Calculated properties

* zinc-blende BAs, temperature: 300: Boltzmann equation in PET-MAD, on a structure that the potential relaxed and DFT didn't MLIP-BTE fraction of phonon thermal conductivity arising from intermode tunneling at 300 K 0.08 %, τ_4ph⁻¹/τ_tot⁻¹ for heat-carrying phonons at T = 300 K (machine-learned potential, Boltzmann equation) 29.1 %, mean free path above which phonons carry half of the heat at 300 K (Boltzmann transport, machine-learned potential) 1160.8 nm, BTE-calculated a-axis lattice thermal conductivity κL at T = 300 K using a machine learning potential (MLP) 1215.16 W/m-K, lattice contribution to the thermal conductivity along b at 300 K (Boltzmann transport, ML interatomic potential) 1215.16 W/m-K, MLIP-based BTE lattice thermal conductivity along c at 300 K 1215.16 W/m-K [experimental value: thermal conductivity = 2400 W/(m K) (295 K, nanosecond TDTR with no transducer), thermal conductivity = 1500 W/(m K) (295 K, nanosecond TDTR)]
* Pb2Cs2O3 in I213, No. 199, temperature: 300: Boltzmann equation in PET-MAD, on a structure that the potential relaxed and DFT didn't MLIP-BTE fraction of phonon thermal conductivity arising from intermode tunneling at 300 K 18.55 %, τ_4ph⁻¹/τ_tot⁻¹ for heat-carrying phonons at T = 300 K (machine-learned potential, Boltzmann equation) 8.4 %, mean free path above which phonons carry half of the heat at 300 K (Boltzmann transport, machine-learned potential) 24.5 nm, BTE-calculated a-axis lattice thermal conductivity κL at T = 300 K using a machine learning potential (MLP) 0.94 W/m-K, lattice contribution to the thermal conductivity along b at 300 K (Boltzmann transport, ML interatomic potential) 0.94 W/m-K, MLIP-based BTE lattice thermal conductivity along c at 300 K 0.94 W/m-K